Calculated properties

SnGe3Pb6 in I-4m2, -3% biaxial strain in the (001) plane / r²SCAN / cell parameter a 4.458 angstrom / unit cell dimension c 34.59 angstrom / crystal density 7.631 g cm⁻³ / average nearest-neighbor distance ⟨d_NN⟩ 2.781 angstrom / minimum first-shell coordination distance d_min of Sn 2.882 angstrom / longest Sn–X distance (X = first-shell neighbor) 2.882 angstrom
Zr5TaGe4 in #83, -2% biaxial strain parallel to (001) / r²SCAN / cell parameter a 6.942 angstrom / unit cell dimension c 3.836 angstrom / crystal density 8.333 g cm⁻³ / average nearest-neighbor distance ⟨d_NN⟩ 2.649 angstrom / minimum first-shell coordination distance d_min of Zr 2.727 angstrom / longest Zr–X distance (X = first-shell neighbor) 2.892 angstrom
PdSe2 in #14, -1% biaxial strain parallel to (010) / rVV10 / cell parameter a 4.212 angstrom / length of lattice vector b 5.934 angstrom / unit cell dimension c 5.982 angstrom / crystal density 6.524 g cm⁻³ / average nearest-neighbor distance ⟨d_NN⟩ 2.471 angstrom / minimum first-shell coordination distance d_min of Pd 2.503 angstrom [experiment: unstrained PdSe2 (distorted pyrite-type orthorhombic, Pbca): density = 6.77 g/cm³]
parkerite-type Pd3Bi2Se2, uniaxially strained by +0.75% along [001] / r²SCAN / cell parameter a 11.93 angstrom / length of lattice vector b 8.510 angstrom / unit cell dimension c 8.547 angstrom / crystal density 9.482 g cm⁻³ / average nearest-neighbor distance ⟨d_NN⟩ 2.575 angstrom / minimum first-shell coordination distance d_min of Bi 2.793 angstrom [experiment: Pd3Bi2Se2 (monoclinic parkerite-type, C2/m): a = 11.74, b = 8.434, c = 8.416 Å (single crystal, 296 K, single-crystal XRD, on the paper's own axes)]